Computed values

According to DFT-PBE, bcc niobium has a density of 8.558 g/cm³, a mean distance to the nearest neighbour of 2.861 Å, a lattice constant a of 3.304 Å and a mean distance from the Nb site to its 8 nearest neighbours of 2.861 Å. As measured, Nb (Im-3m) has a density of 8.57 g/cm³ (bc cubic, 293 K) and a = 3.3 Å (body-centred cubic, 300 K, X-ray diffraction).